Crystal, Space group, System, Method, Average volume per atom [A^3/atom], lab value
6R-calcium digermanide, -, -, rev-vdW-DF2, 23.4, -
Mg-Ga-Al compound Mg2Ga2Al, "P4/mbm, no. 127", -, PBEsol, 18.9, -
BaCaTi2O6, R3, -, r²SCAN, 12.3, -
NaMg2As2H, "P3m1, no. 156", -, PBE, 21.2, -
η-diiron carbide, -, -, r²SCAN, 9.5, -
thallium(I) arsenate, "Imm2, no. 44", -, r²SCAN, 19.6, -
Ba2TiSnO6 (barium titanium tin oxide), "Fm-3m, no. 225", -, r²SCAN, 13.4, -
Cd3MnSe4, P3m1, -, r²SCAN+rVV10, 27.5, -
BaPbSn2O6 (barium lead tin oxide), "R3, no. 146", -, HSE06, 13.8, -
silver tungsten sulfide, "I-42m, no. 121", -, r²SCAN+rVV10, 23.9, -
K2Pb2S3 (potassium lead sulfide), "P2/c, no. 13", -, r²SCAN, 33.6, -
ordered Ge0.5Si2.5P2, "C2/m, no. 12", -, r²SCAN, 22.3, -
NbMn2B4, Immm, -, r²SCAN, 8.9, -
Ba2CuSi2P, "P3m1, no. 156", -, r²SCAN+rVV10, 24.0, -
LaAu2Ge2 (lanthanum gold germanide), "I4/mmm, no. 139", -, r²SCAN, 20.9, -
ordered Ta0.5Nb0.5NBr, "Pmm2, no. 25", -, r²SCAN+rVV10, 19.2, -
Th4SbTe3, "Pm-3m, no. 221", -, PBEsol, 30.6, -
Cs2RbCl3F12, "C2/m, no. 12", -, HSE06, 19.8, -
Na2NiRuAs2 (sodium nickel ruthenium arsenide), "P4/nmm, no. 129", -, r²SCAN, 18.5, -
CdSnTeO6, P312, -, HSE06, 12.0, -
PtGeS, "Pca21, no. 29", -, r²SCAN, 17.1, -
PaH2 (protactinium hydride), "Fm-3m, no. 225", spin-paired calculation, r²SCAN, 12.2, -
YRh3B2, P6/mmm, -, r²SCAN, 13.1, -
BaOs2B2 (barium osmium boride), "I4/mmm, no. 139", -, r²SCAN+rVV10, 18.2, -
Ca-Mg-Tl compound CaMgTl2, "Fm-3m, no. 225", -, PBEsol, 25.3, -
CaSO4, I222, -, PBE0, 14.1, CaSO4 (Cmcm): volume = 12.72 Å³/atom (diffraction)
Cs2CuHCl6, "I4/mmm, no. 139", -, r²SCAN+rVV10, 26.1, -
Ba3CaIr2O9 (barium calcium iridium oxide), "P-3m1, no. 164", -, r²SCAN, 14.0, -
ordered In0.5Al0.5As, "R3m, no. 160", -, r²SCAN+rVV10, 25.3, -
Hf6Be22B, Fm-3m, -, r²SCAN, 11.2, -
RbTlTe3 (rubidium thallium telluride), "C2/c, no. 15", -, r²SCAN+rVV10, 36.6, -
CaMg2Hg, Cmcm, -, r²SCAN, 25.5, -